Calculated properties

Task: estimate the r2SCAN meta-GGA result for Zr<sub>3</sub>Cu<sub>2</sub>Zn (space group No. 227).
Answer: formation enthalpy -0.16 eV atom⁻¹

Q: What does r2SCAN meta-GGA give for K<sub>3</sub>In<sub>2</sub>Te<sub>4</sub> (space group No. 58)?
A: The formation enthalpy is -0.91 eV atom⁻¹.

Task: estimate the r2SCAN+U result for Li12Fe3Sn(HPO4)4(PO4)4 (space group P-1).
Answer: formation enthalpy -2.30 eV atom⁻¹

Task: estimate the r2SCAN+U result for Zn<sub>2</sub>VO<sub>4</sub> (space group No. 74).
Answer: formation enthalpy -2.02 eV atom⁻¹

Task: estimate the r2SCAN+rVV10 result for Hg<sub>5</sub>Te<sub>4</sub>Se (space group No. 160).
Answer: formation enthalpy -0.17 eV atom⁻¹

Task: estimate the r2SCAN meta-GGA result for PtZn<sub>2</sub>Ga (space group No. 225).
Answer: formation enthalpy -0.20 eV atom⁻¹

Q: What does r2SCAN meta-GGA give for DyPdPb (space group No. 189)?
A: The formation enthalpy is -0.82 eV atom⁻¹.

Task: estimate the r2SCAN meta-GGA result for NaY(PO<sub>4</sub>)F (space group No. 12).
Answer: formation enthalpy -3.21 eV atom⁻¹

Task: estimate the r2SCAN meta-GGA result for Bi3Ta12WO36 (space group P1).
Answer: formation enthalpy -2.74 eV atom⁻¹

Q: What does r2SCAN+rVV10 give for Dy<sub>3</sub>BiO<sub>3</sub> (space group No. 12)?
A: The formation enthalpy is -3.13 eV atom⁻¹.

Q: What does r2SCAN meta-GGA give for CaCdSi<sub>2</sub>P<sub>4</sub> (space group No. 82)?
A: The formation enthalpy is -0.48 eV atom⁻¹.

Q: What does r2SCAN meta-GGA give for NbPd<sub>6</sub>Ag (space group No. 123)?
A: The formation enthalpy is -0.30 eV atom⁻¹.

Q: What does r2SCAN meta-GGA give for CaMg<sub>9</sub>Au<sub>2</sub> (space group No. 141)?
A: The formation enthalpy is -0.29 eV atom⁻¹.

Task: estimate the r2SCAN+rVV10 result for InSb<sub>3</sub>O<sub>6</sub> (space group No. 148).
Answer: formation enthalpy -1.40 eV atom⁻¹

Q: What does r2SCAN+rVV10 give for Mg<sub>4</sub>Te<sub>3</sub>S (space group No. 25)?
A: The formation enthalpy is -1.15 eV atom⁻¹.

Task: estimate the HSE06 hybrid DFT result for ZrWO<sub>5</sub> (space group No. 15).
Answer: formation enthalpy -2.67 eV atom⁻¹

Q: What does r2SCANh give for Sc<sub>17</sub>Ir<sub>6</sub>SbO<sub>36</sub> (space group No. 1)?
A: The formation enthalpy is -2.95 eV atom⁻¹.

Q: What does r2SCAN+D4 give for PrIrBr (space group P-3m1)?
A: The formation enthalpy is -1.39 eV atom⁻¹.

Task: estimate the r2SCANh result for stannite-type Cu<sub>2</sub>ZnSnS<sub>4</sub>.
Answer: formation enthalpy -0.61 eV atom⁻¹
Experiment gives Cu2ZnSnS4 (I-4) a formation enthalpy of -467.6 kJ/mol, or -0.6058 eV/atom.

Q: What does r2SCAN meta-GGA give for Sc<sub>15</sub>SnGe<sub>32</sub> (space group No. 8)?
A: The formation enthalpy is -0.49 eV atom⁻¹.

Task: estimate the r2SCAN+rVV10 result for RhCu<sub>2</sub>Zn<sub>5</sub> (space group No. 123).
Answer: formation enthalpy -0.22 eV atom⁻¹

Task: estimate the r2SCAN+rVV10 result for BaCa(O<sub>2</sub>)<sub>2</sub> (space group No. 12).
Answer: formation enthalpy -2.11 eV atom⁻¹

Task: estimate the r2SCAN meta-GGA result for IrIn<sub>6</sub> (space group No. 123).
Answer: formation enthalpy -0.08 eV atom⁻¹

Q: What does r2SCAN meta-GGA give for La2Rh4Zn3 (space group Cmce)?
A: The formation enthalpy is -0.64 eV atom⁻¹.

Q: What does r2SCANh give for Ba<sub>15</sub>SrSn<sub>8</sub>O<sub>32</sub> (space group No. 8)?
A: The formation enthalpy is -2.61 eV atom⁻¹.

Task: estimate the r2SCAN meta-GGA result for LaPd<sub>4</sub>P<sub>2</sub> (space group No. 136).
Answer: formation enthalpy -0.89 eV atom⁻¹

Task: estimate the r2SCAN+rVV10 result for Li<sub>2</sub>SnI<sub>6</sub> (space group No. 163).
Answer: formation enthalpy -0.78 eV atom⁻¹

Q: What does r2SCAN meta-GGA give for Pd4Au3Al (space group I4/mmm)?
A: The formation enthalpy is -0.37 eV atom⁻¹.

Q: What does r2SCAN meta-GGA give for ScCo<sub>47</sub>Ga<sub>16</sub> (space group No. 42)?
A: The formation enthalpy is -0.10 eV atom⁻¹.

Task: estimate the r2SCAN+rVV10 result for NaTbP<sub>2</sub>S<sub>6</sub> (space group No. 2).
Answer: formation enthalpy -1.10 eV atom⁻¹

Q: What does r2SCAN meta-GGA give for Sm<sub>2</sub>Co<sub>2</sub>Cl (space group No. 166)?
A: The formation enthalpy is -0.84 eV atom⁻¹.

Q: What does r2SCAN+rVV10 give for TlTbTe<sub>2</sub> (space group No. 166)?
A: The formation enthalpy is -1.24 eV atom⁻¹.